Compound; Space group; System; Method; Remark; Result; experiment
CuPt; P4/mmm, no. 123; neutral Pt-site vacancy (next to 4 Cu and 8 Pt), 24-atom host supercell; GGA-PBE; -; "average nearest-neighbor outward relaxation at the defect site -0.053 Å; maximum displacement of a host atom from its unrelaxed position 0.106 Å"; -
NiAl; R-3m; (11-20) surface, 6.8 Å film; DFT-LDA; -; DOS near E_F (about ±0.2 eV) 0.647 states/eV per atom; -
N3NbTaTi; P3, no. 143; neutral Ta-on-Ti antisite defect, 36-atom host supercell; GGA-PBEsol; -; "average nearest-neighbor outward relaxation at the defect site 0.011 Å; maximum displacement of a host atom from its unrelaxed position 0.029 Å"; -
rock-salt zirconium nitride; -; -; r2SCAN+D3(BJ)-ATM; -; mean atomic volume 12 Å3/atom; volume 11.99 Å³/atom (diffraction)
cobalt disilicide; -; thin (110)-oriented layer, ~8 Å thick, outermost Si replaced by Cu; GGA-PBEsol; -; "mean nearest-neighbour (NN) spacing 2.252 Å; thickness between the outermost atoms 5.640 Å; nearest-neighbour distance from a substitution site to the rest of the slab 2.306 Å"; -
AlCoMnSi (110) surface; F-43m, no. 216; thickness t = 5.9 Å; GGA-PBEsol; doubtful; DOS near E_F (about ±0.2 eV) 1.409 states/eV per atom; -
lonsdaleite (carbon); P63/mmc, no. 194; (10-11) slab, H-capped slab of thickness 6.8 Å; PBE0@PBE; -; computed bandgap 4.1 eV; bulk C (diamond, Fd-3m): band gap 5.5 eV (300 K)
ordered CdCl1.5Br0.5; P3m1, no. 156; O at the Br position, 1/4 substitution; r2SCAN+D3(BJ); -; "net magnetic moment of the simulation cell (spin only) 1 Bohr magnetons; largest on-site spin moment 0.855 Bohr magnetons"; -
AlGaLi2O4; C2221, no. 20; -; MACE-MPA-0 (machine-learned potential); -; B_0 89 GPa; -
rutile MoO2; P42/mnm; -; r²SCAN; -; "a 4.923 Å; unit-cell parameter c 2.709 Å; theoretical density 6.473 g/cm^3; mean nearest-neighbour (NN) spacing 1.959 Å; minimum atomic pair distance r_min 1.959 Å"; "a = 4.847, c = 2.814 Å (diffraction); MoO2 (P21/c): density 6.47 g/cm³ (given as specific gravity)"
ordered Sc0.5In0.5N; C2, no. 5; -; PET-OMat-S+D3(BJ) (machine-learned potential); -; "G_VRH 111.0 GPa; E_Hill 277.2 GPa; VRH Poisson's ratio 0.248; v_L (polycrystal) 7.142 km/s; transverse acoustic velocity v_T in polycrystalline form 4.132 km/s; θ_D from the mean sound velocity 596.6 K"; -
HfSnO4; Cmmm; (010) surface, 6.8 Å film; GGA-PBE; doubtful: it includes the strain energy of another functional's geometry; surface formation energy 0.9 J m⁻²; -
Zn2SeTe; R3m; (11-20) surface, 6.3 Å film; PBE0@PBE; -; computed bandgap 3.3 eV; bulk ZnSe0.5Te0.5 (alloy, F-43m): band gap 2.3 eV
InO6PSr2 (110) surface; Fm-3m, no. 225; thickness t = 5.4 Å; GGA-PBEsol; -; "mean nearest-neighbour (NN) spacing 1.799 Å; film thickness (nucleus to nucleus) 8.213 Å; minimum atomic pair distance r_min 1.534 Å"; -
Ge2Ni6P (10-10) surface; P-62m, no. 189; thickness t = 21.2 Å; GGA-PBEsol; -; "mean nearest-neighbour (NN) spacing 2.271 Å; film thickness (nucleus to nucleus) 19.62 Å; minimum atomic pair distance r_min 2.169 Å"; -
alpha-cristobalite silica; P41212, no. 92; Sb at the Si position, 1/8 substitution; GGA-PBE; -; "a 5.120 Å; unit-cell parameter c 7.449 Å; average bond length at the dopant site (4 nearest neighbors) 1.991 Å; relative change in volume per atom 5.656 %"; -
CsRbScInF6; F-43m; -; SevenNet-0 (machine-learned potential); -; heat of formation -3.1 eV per atom; -
magnesium telluride; -; thin (001)-oriented layer, ≈12-Å-thick layer; GGA-PBE; -; electron affinity χ 4.3 eV; -
As2In3N; P3m1, no. 156; C at the N position, 1/4 substitution; revTPSS; doubtful: it includes the strain energy of another functional's geometry; substitution energy E_sub 1.4 eV; -
AlIn5P6; P-4m2, no. 115; O at the P position (site 2 of 3), 1/12 substitution; GGA-PBE; -; substitution energy E_sub -0.9 eV; -
BiLaO3; R3c, no. 161; Sn at the Bi position, 1/6 substitution; GGA-PBEsol; -; "a 6.202 Å; unit-cell parameter c 14.69 Å; average bond length at the dopant site (6 nearest neighbors) 2.275 Å; relative change in volume per atom -1.952 %"; -
ordered Ta0.5Nb0.5N; Imm2, no. 44; -; PET-OMAD-S (machine-learned potential); -; "G_VRH 196.2 GPa; E_Hill 485.4 GPa"; -
magnesium oxide; -; thin (10-10)-oriented layer, ~14 Å thick, outermost Mg replaced by Cu; GGA-PBEsol; -; work function 5.8 eV; -
ordered CdS0.5Se0.5; P3m1, no. 156; -; HSE06@PBE; -; computed E_g^dir 1.476 eV; -
Co4Fe2Ni (100) surface; C2/m, no. 12; thickness t = 5.0 Å; GGA-PBEsol; -; "DOS near E_F (about ±0.2 eV) 1.128 states/eV per atom; spin polarisation in the vicinity of the Fermi level -67.65 %; largest on-site spin moment 2.578 Bohr magnetons"; -
anduoite (ruthenium diarsenide); -; -; GGA-PBEsol; -; mean atomic volume 17 Å3/atom; volume 16.61 Å³/atom (diffraction)
potassium hexafluorosilicate; -; thin (110)-oriented layer, ≈12-Å-thick layer; DFT-LDA; -; electron affinity χ 2.0 eV; -
MgOSe; R3, no. 146; N at the O position (site 2 of 2), 1/8 substitution; GGA-PBEsol; doubtful: the moment doesn't fit the electron count, so bands are partly filled on this k-mesh; "computed widest band gap in the vicinity of the Fermi level 0.878 eV; computed occupied-unoccupied gap 0.000 eV"; -
1T-titanium diselenide; -; two-dimensional crystal, layer count 4; PBE+D3(BJ); -; "mean nearest-neighbour (NN) spacing 2.542 Å; thickness between the outermost atoms 20.87 Å; mean spacing of neighbouring layers 5.911 Å"; -
PbSnO2; P4mm; sheet, 1 layer; MACE-MPA-0 (machine-learned potential); doubtful: it includes the strain energy of another functional's geometry; heat of formation -1.3 eV per atom; -
tungsten carbide; P63/mmc, no. 194; -; GGA-PBE; -; mean atomic volume 11 Å3/atom; WC (P-6m2): volume 10.32 Å³/atom (diffraction)
Al2N3Y (10-10) surface; P-3m1, no. 164; thickness t = 13.4 Å; BLYP; -; ionisation energy 2.0 eV; -